First-principles data

With LDA, we obtain for Al₂Pt₂Co₂NbTi [Pmmm] (m/n superlattice, m = 2, n = 2) (remark: doubtful: the average over energy may be far from the value at the Fermi level itself, and can even change the other way) a density of states within about 0.4 eV of the Fermi energy of 0.996 states/eV per atom.
With MACE-MPA-0 (machine-learned potential), we obtain for InCuAuAg [Pmm2] (m/n superlattice, m = 1, n = 1) an isotropic shear modulus μ (Hill approximation) of 19.49 GPa, a Young's modulus (Voigt–Reuss–Hill average) of 54.20 GPa, a ν_VRH of 0.391, a longitudinal sound velocity vl (polycrystalline) of 3.098 km s⁻¹, a transverse sound velocity vt of the polycrystalline aggregate of 1.313 km s⁻¹ and a ΘD (elastic) of 169.4 K.
Calculations on Co₂SrAs₂ [I4/mmm] with LDA (remark: doubtful: it includes the strain energy of another functional's geometry) yield a ΔEf of -0.65 eV atom⁻¹.
Calculations on a 2D slab of ZrSSe (parallel bilayer, S-on-Se stacking) with PBE+D3(BJ) (remark: doubtful) yield an ionisation energy of 5.80 eV.
Calculations on a 2D slab of tin disulfide (2L, θ = 180°, S atop S) with PBE+D3(BJ) yield a computed smallest direct gap of 1.716 eV.
Calculations on Be8Cu2MgCd [P-4m2] (2 + 2 superlattice) with PBEsol (remark: doubtful: it includes the strain energy of another functional's geometry) yield a ΔEf of 0.01 eV atom⁻¹.
With PBEsol, we obtain for ScYInGaN4 [R3m] (1 + 1 superlattice) a hole effective mass mh* harmonically averaged over directions of 0.601 m₀.
Calculations on molybdenum diboride [P6₃/mmc] with PET-MAD-S 1.6 (machine-learned potential) yield a compression modulus of 249 GPa. When MoB2 (R-3m) is measured, the bulk modulus is 299 GPa (powder, synchrotron XRD in a diamond anvil cell).
Calculations on a sheet of InGaS2 (two layers, parallel, S over In) with PBE+D3(BJ) yield a binding energy per unit area between the two layers of 0.286 J/m².
Calculations on tantalum [Im3̄m] with PBEsol yield a computed band gap of 0.00 eV. In experiments on it, the band gap is 0 eV (a metal, no gap).
With PET-OMAD-S (machine-learned potential), we obtain for WMoO₆ [R3̄m] (m/n superlattice, m = 2, n = 2) an isotropic shear modulus μ (Hill approximation) of 118.9 GPa, a Young's modulus (Voigt–Reuss–Hill average) of 303.1 GPa, a ν_VRH of 0.275, a longitudinal sound velocity vl (polycrystalline) of 8.200 km s⁻¹, a transverse sound velocity vt of the polycrystalline aggregate of 4.571 km s⁻¹ and a ΘD (elastic) of 633.2 K.
Calculations on a 2D slab of tungsten diselenide (2L, θ = 180°, Se atop Se) with HSE06@PBE yield a computed band gap of 1.99 eV.
With PBE, we obtain for AlTi₂Sb [Pmmm] a density of states within about 0.4 eV of the Fermi energy of 0.794 states/eV per atom.
With PBEsol, we obtain for Ni₂PtPdCo₂ [P3m1] (m/n superlattice, m = 2, n = 2) a net magnetization of 0.90 μ_B/atom.
With PBE, we obtain for Pb₂CSn [P3m1] a ΔEf of 0.76 eV atom⁻¹.
Calculations on FeSeS [P2₁2₁2] (m/n superlattice, m = 2, n = 2) with PBEsol (remark: doubtful) yield a total (electronic + ionic) dielectric constant of 32.5.